Formula; Symmetry; Case; Functional; Remark; Highest Γ-point phonon frequency [cm⁻¹]; experiment
orthorhombic IrRu3O8; Cmmm; -; PBE; without LO-TO splitting; 687; -
orthorhombic NbTaHfN3; Imm2; -; SevenNet-0 (machine-learned potential); without LO-TO splitting; 463; -
diamond (carbon); -; (110) in-plane biaxial strain of +3%, no out-of-plane cell relaxation; PET-OMat-S+D3(BJ) (machine-learned potential); without LO-TO splitting; 1249; unstrained C (diamond, Fd-3m): highest zone-centre phonon 1332 cm⁻¹ (single crystal, Raman)
orthorhombic AlB3As2P2; Pmm2; -; GFN1-xTB (tight binding); without LO-TO splitting; 935; -
tetragonal niobium monophosphide (NbP); I41md; (001) in-plane biaxial strain of +1.6%, no out-of-plane cell relaxation; PET-OMAD-S (machine-learned potential); without LO-TO splitting; 351; unstrained NbP (non-centrosymmetric body-centred tetragonal (NbAs type), I41md): highest zone-centre phonon 389.2 cm⁻¹ (single crystal, 300 K, polarized micro-Raman)
monoclinic InCo2CuO4; C2/m; -; PET-OMat-S (machine-learned potential); without LO-TO splitting; 639; -
hexagonal ordered Mg0.5Zn0.5; P-6m2; (0001)-plane biaxial strain: +0.75%; PET-MAD-S 1.6 (machine-learned potential); without LO-TO splitting; 258; -
rhombohedral NaHV2O6; R3; -; PET-MAD-S 1.6 (machine-learned potential); without LO-TO splitting; 1248; -
orthorhombic Cr2YB6; Immm; -; PBEsol; without LO-TO splitting; 928; -
A7 elemental antimony; -; (0001)-plane biaxial strain: +2%; MACE-MPA-0 (machine-learned potential); without LO-TO splitting; 157; unstrained Sb (R-3m): highest zone-centre phonon 150.8 cm⁻¹ (single crystal, 290 K, femtosecond pump-probe reflectivity)
hexagonal lithium chloride (LiCl); P63mc; shear strain of +3% between the [0001] and [11-20] directions; PBEsol; without LO-TO splitting; 374; LiCl (Fm-3m): highest zone-centre phonon 201 cm⁻¹ (film, far-infrared transmission)
layered hexagonal AlN; P63/mmc; +2.4% uniaxial strain along [0001], other dimensions held; PBE; without LO-TO splitting; 674; AlN (F-43m): highest zone-centre phonon 646 cm⁻¹ (film, infrared spectroscopic ellipsometry)